DFT results

Compound	Symmetry	System	Method	Remark	Computed electronic band gap [eV]	experimental value
PdTeSe	P3m1	-	GGA-PBEsol	-	0.00	-
calcium copper germanide (CaCuGe)	P6̄m2	with the lattice vectors of SrCuGe	HISS	-	0.00	-
calcium cadmium selenide (CaCdSe₂)	R3̄m	with the lattice vectors of CaMgSe₂	LDA	-	1.53	-
LaSi₂NbO₈	I4̄	-	vdW-DF-C09	-	2.34	-
MnF2Cl2	P2/c	at 4.5 GPa	vdW-DF2	-	0.73	-
Ag₂HgGeSe₃Te	Cm	at a pressure of 2 GPa	HSE	-	0.50	-
CsScS2	P63/mmc	at 3 GPa	HSE	-	2.55	-
Cu2ZnGeTe2Se2	P1	-	TPSSh	-	0.72	-
iron nickel selenide (FeNi₂Se₄)	C2/m	-	HSE	doubtful	0.00	band gap = 0 eV (metallic, no gap)
BaPdSbO6	P312	-	GGA-PBEsol	-	0.00	-
cesium lutetium telluride (CsLuTe₂)	R3̄m	-	HSE12s	-	1.98	-
potassium aluminum fluoride (K₂AlF₆)	P3̄m1	-	HSE	-	0.00	-
Mg₂ZnSSe₂	Imm2	-	HSE	-	3.27	-
zinc-blende Si₀.₅Ge₀.₅	F4̄3m	(111)-plane biaxial strain: +2.4%	HSE	-	0.97	Si0.5Ge0.5 (alloy, amorphous): optical gap = 1.45 eV (film, hydrogenated a-Si,Ge:H, about 50 at.% Ge, glow discharge, Tauc plot)
titanium aluminum nitride (Ti₃AlN)	P4/mbm	with the lattice vectors of Ti₃GaN	GGA-PBEsol	-	0.00	-
BaSrAl4S4Se4	C222	-	HSE12s	-	4.40	-
barium hafnium sulfide (Ba₂Hf₃S₈)	C2/m	-	M08-HX	-	4.91	-
LaSc2InN4	P4/mmm	on the lattice of YSc2InN4	r²SCAN	-	0.00	-
potassium gold selenide (KAuSe)	Cmcm	-	r²SCANh	-	2.82	-
GaBrI₂	C2/m	at a pressure of 3 GPa	HISS+SOC	-	3.37	-
potassium cadmium tin sulfide (K₂CdSnS₄)	I4̄	at a pressure of 0.5 GPa	LDA	-	1.71	K2CdSnS4 (monoclinic) at ambient pressure: band gap = 2.2 eV
zinc selenide (ZnSe)	R3m	-	DSH	-	2.94	ZnSe (zincblende, F-43m): band gap = 2.82 eV (direct)
rubidium indium thallium selenide (RbIn₂TlSe₄)	P6̄m2	(101̄0)-plane biaxial strain: +1%	DSH+SOC	-	1.35	-
WRu2Ni	P4/mmm	+1% uniaxial strain along [001]	HSE	-	0.00	-